Ni3O4 spinel, +3% (001) biaxial strain
functional: r2SCAN meta-GGA
volume: 9.4 A^3/atom

W2SeO9 (#123), P = 4.5 GPa
functional: DFT (PBE)
volume: 13.4 A^3/atom

Cd2ZnCl6 (C2/m), -0.8% biaxial strain in the (010) plane
functional: PBE+D3(BJ)
volume: 23.6 A^3/atom

Ag5LiF6 (#164)
functional: PW91
volume: 14.0 A^3/atom

MgHgZnTe3 (#156), -3% (0001) biaxial strain
functional: DFT (PBE)
volume: 32.3 A^3/atom

VSi5C6 (#115), P = 10 GPa
functional: PET-OMat-S (machine-learned potential)
volume: 10.2 A^3/atom

Cd4Hg2STe5 (#156), [0001] axis strained uniaxially by -1%
functional: DFT (PBE)
volume: 34.6 A^3/atom

FeVSi2 (#4)
functional: MACE-MPA-0 (machine-learned potential)
volume: 12.0 A^3/atom

WMo2S6 (#8), [010] axis strained uniaxially by +1.5%
functional: PBE+D3(BJ)
volume: 17.4 A^3/atom

ordered Cd0.6Zn0.4O (#166)
functional: DFT (PBE)
volume: 12.1 A^3/atom

SrSnBr4 (#129), P = 4 GPa
functional: optB88-vdW
volume: 27.2 A^3/atom

Mo2S2SeTe (P3m1), +2% uniaxial strain along [0001]
functional: PBE+D3(BJ)
volume: 19.7 A^3/atom

B2 TiOs (#221)
functional: DFT (PBEsol)
volume: 14.4 A^3/atom
measured: volume 14.47 Å³/atom (diffraction)

zirconium disilicide (#70)
functional: PET-MAD-S 1.6 (machine-learned potential)
volume: 16.7 A^3/atom
measured: ZrSi2 (Cmcm): volume 16.79 Å³/atom (diffraction)

Tl3GeF7 (#127), -1.6% (001) biaxial strain
functional: DFT (PBEsol)
volume: 16.7 A^3/atom

cubic zirconia
functional: DFT (PBE)
volume: 11.1 A^3/atom
measured: volume 10.99 Å³/atom (diffraction)

Co5Al2Cu (#156)
functional: PET-OMat-S (machine-learned potential)
volume: 11.8 A^3/atom

HfZrNb2O8 (#6)
functional: MACE-MPA-0 (machine-learned potential)
volume: 11.4 A^3/atom

anatase TiO2 (I41/amd), -1.5% biaxial strain in the (001) plane
functional: DFT (PBEsol)
volume: 11.3 A^3/atom
measured: unstrained TiO2 (I41/amd): volume 12.01 Å³/atom (diffraction)

GaBAsSb (#160)
functional: PET-OMAD-S (machine-learned potential)
volume: 20.2 A^3/atom

BaAg2SnS4 (#23), -0.5% (001) biaxial strain
functional: DFT (PBEsol)
volume: 24.1 A^3/atom
measured: unstrained BaAg2SnS4 (I222): volume 24.78 Å³/atom (diffraction)

L12 AgAu3 (Pm-3m), +1.5% biaxial strain in the (001) plane
functional: SevenNet-l3i5 (machine-learned potential)
volume: 18.2 A^3/atom

CaCdBr4 (#10)
functional: PET-OMAD-S+D3(BJ) (machine-learned potential)
volume: 28.1 A^3/atom

breithauptite (nickel antimonide) (#194), -1.5% (0001) biaxial strain
functional: PET-OMat-S (machine-learned potential)
volume: 17.3 A^3/atom
measured: unstrained NiSb (P63/mmc): volume 17.28 Å³/atom (diffraction)

H2YGaO4 (#6), -2% (001) biaxial strain
functional: DFT (PBE)
volume: 9.7 A^3/atom

ZnPbPSb (#25)
functional: DFT (PBE)
volume: 29.3 A^3/atom

B-tantalum pentoxide (#15)
functional: PET-OMat-S (machine-learned potential)
volume: 12.4 A^3/atom
measured: Ta2O5 (Pmmm): volume 12.73 Å³/atom (diffraction)

dysprosium orthoferrite (#62)
functional: PBE+U
volume: 11.5 A^3/atom
measured: volume 11.31 Å³/atom (293 K, diffraction)

tin selenide (#131)
functional: PET-OMat-S (machine-learned potential)
volume: 31.2 A^3/atom
measured: SnSe (Fm-3m): volume 27.27 Å³/atom (diffraction)

ordered Zr0.25Ti1.75N (#38), [001] axis strained uniaxially by -3%
functional: r2SCAN meta-GGA
volume: 12.5 A^3/atom

Sr2HfSnO6 (#12), +2% (001) biaxial strain
functional: DFT (PBE)
volume: 14.1 A^3/atom

CsCl-type LiAg, [110] axis strained uniaxially by -1%
functional: PET-OMat-S (machine-learned potential)
volume: 16.1 A^3/atom
measured: unstrained LiAg (Pm-3m): volume 15.90 Å³/atom (diffraction)